How well do first-principles methods describe C4H18Cl3GdN6O8 (C2/c)?

Volume
- calculated, r2SCAN+rVV10: 10.31 Å³/atom
- lab: 10.83 Å³/atom (293 K, diffraction)